Compound & Symmetry & Case & Theory & Remark & Result & experiment \\
\hline
SiGe & Amm2 & - & LDA & - & softest optical mode frequency at q = 0 (negative if unstable) 75.51 cm^-1 & - \\
HgZnSeTe & Pmm2, #25 & - & Stillinger-Weber (force field) & - & softest optical mode frequency at q = 0 (negative if unstable) 79.30 cm^-1 & - \\
TiO2 & P42/nmc & on the lattice of HfO2 & r2SCAN & - & softest optical mode frequency at q = 0 (negative if unstable) -138.6 cm^-1; average electronic part of the relative permittivity 7.732; mean long-wavelength refractive index 2.781; birefringence Δn (n$_e$ − n$_o$) -0.568 & unstrained TiO2 (P42/mnm): electronic permittivity 6.34 (average over crystal directions); unstrained TiO2 (anatase, I41/amd): refractive index 2.52 (powder, pigment); unstrained TiO2 (phase not stated): size of the birefringence 0.287 (single crystal) \\
AuCl & P42/ncm & - & MACE-MPA-0+D3(BJ) (machine-learned potential) & - & softest optical mode frequency at q = 0 (negative if unstable) 28.25 cm^-1 & - \\
ordered GeS$_{0.4}$Se$_{0.6}$ & Immm, #71 & - & MACE-MPA-0 (machine-learned potential) & - & softest optical mode frequency at q = 0 (negative if unstable) -99.01 cm^-1 & - \\
B1 AgCl & - & biaxial ε$_∥$ = +2.4%, (111) plane & PBE+D3(BJ) & - & softest optical mode frequency at q = 0 (negative if unstable) 101.2 cm^-1 & - \\
GePbCSn & P3m1, #156 & - & MACE-MPA-0 (machine-learned potential) & - & softest optical mode frequency at q = 0 (negative if unstable) 33.89 cm^-1 & - \\
RbMg4YAs4 & P2/m & - & MACE-MPA-0 (machine-learned potential) & - & softest optical mode frequency at q = 0 (negative if unstable) 71.50 cm^-1 & - \\
Hf$_4$Zr$_3$Sn & Pmm2, #25 & - & MACE-MPA-0 (machine-learned potential) & - & softest optical mode frequency at q = 0 (negative if unstable) 44.27 cm^-1 & - \\
Ta2CP & P63/mmc & - & PET-OMAD-S (machine-learned potential) & - & softest optical mode frequency at q = 0 (negative if unstable) 89.84 cm^-1 & - \\
GeBi$_2$Te$_4$ & - & 2D sheet & PBE & - & softest optical mode frequency at q = 0 (negative if unstable) 26.37 cm^-1 & - \\
TiCo & Pm$\bar{3}$m, #221 & (001) biaxial strain, ε$_∥$ = -4.5%, ε$_⊥$ = 0 & PBEsol & not the ground state & softest optical mode frequency at q = 0 (negative if unstable) 266.8 cm^-1 & - \\
MgGeZn2O4 & P-42m & - & SevenNet-0 (machine-learned potential) & - & softest optical mode frequency at q = 0 (negative if unstable) 32.86 cm^-1 & - \\
ordered ZnSe$_{0.5}$Te$_{0.5}$ & P3m1, #156 & +2% [0001] uniaxial strain & PBE & - & softest optical mode frequency at q = 0 (negative if unstable) 45.72 cm^-1 & - \\
hcp Ag & P6$_3$/mmc, #194 & biaxial ε$_∥$ = -1.2%, (0001) plane & r2SCAN & - & softest optical mode frequency at q = 0 (negative if unstable) 64.22 cm^-1 & - \\
HfSSe & P3m1 & - & PET-OMat-S+D3(BJ) (machine-learned potential) & - & softest optical mode frequency at q = 0 (negative if unstable) 99.85 cm^-1 & - \\
SnSi$_5$C$_3$Ge$_3$ & Pm, #6 & - & PET-OMat-S (machine-learned potential) & - & softest optical mode frequency at q = 0 (negative if unstable) 41.93 cm^-1 & - \\
ScB$_2$ & P6/mmm, #191 & at the lattice parameters of YB$_2$ & r2SCAN & - & softest optical mode frequency at q = 0 (negative if unstable) 255.9 cm^-1 & - \\
cubic Na$_3$Bi & - & - & MACE-MPA-0 (machine-learned potential) & - & softest optical mode frequency at q = 0 (negative if unstable) 69.74 cm^-1 & - \\
WMoIrPt & Pmm2, #25 & - & MACE-MPA-0 (machine-learned potential) & - & softest optical mode frequency at q = 0 (negative if unstable) 89.00 cm^-1 & - \\
PbGeSi$_6$ & P3m1, #156 & - & PET-MAD-S 1.6 (machine-learned potential) & - & softest optical mode frequency at q = 0 (negative if unstable) 45.30 cm^-1 & - \\
Ta$_2$CN & P4/mmm, #123 & - & PET-OMAD-S (machine-learned potential) & - & softest optical mode frequency at q = 0 (negative if unstable) -90.07 cm^-1 & - \\
ZnSiO$_3$ & Pmn2$_1$, #31 & - & r2SCAN & - & softest optical mode frequency at q = 0 (negative if unstable) -60.46 cm^-1 & - \\
CdHgSeTe & R3m & at 2 GPa & LDA & - & softest optical mode frequency at q = 0 (negative if unstable) 19.01 cm^-1 & - \\
Cd$_3$CTe & Pmmm, #47 & - & SevenNet-l3i5 (machine-learned potential) & - & softest optical mode frequency at q = 0 (negative if unstable) -35.16 cm^-1 & - \\
HfWN2 & P-6 & - & PET-OMat-S (machine-learned potential) & - & softest optical mode frequency at q = 0 (negative if unstable) 137.5 cm^-1 & - \\
cubic Laves phase Au$_2$Pb & - & biaxial ε$_∥$ = +1.2%, (110) plane & r2SCAN & - & softest optical mode frequency at q = 0 (negative if unstable) -26.10 cm^-1 & - \\
Cs$_2$SnPbBr$_3$Cl$_3$ & Pmmm, #47 & - & MACE-MPA-0 (machine-learned potential) & - & softest optical mode frequency at q = 0 (negative if unstable) -111.8 cm^-1 & - \\
ordered Sc$_{0.25}$Al$_{0.75}$N & Pm$\bar{3}$m, #221 & 4 GPa & PW91 & - & softest optical mode frequency at q = 0 (negative if unstable) 254.1 cm^-1; average electronic part of the relative permittivity 6.525; mean long-wavelength refractive index 2.554; birefringence Δn (n$_e$ − n$_o$) 0.000 & - \\
HfTiCN & P4/mmm, #123 & at the lattice parameters of HfZrCN & PET-OMAD-S (machine-learned potential) & - & softest optical mode frequency at q = 0 (negative if unstable) 185.5 cm^-1 & - \\
S & P3$_1$21, #152 & 1.5 GPa & PBE+D4 & - & softest optical mode frequency at q = 0 (negative if unstable) 166.0 cm^-1 & - \\
InSe & - & sheet & PBEsol & - & softest optical mode frequency at q = 0 (negative if unstable) 36.18 cm^-1 & - \\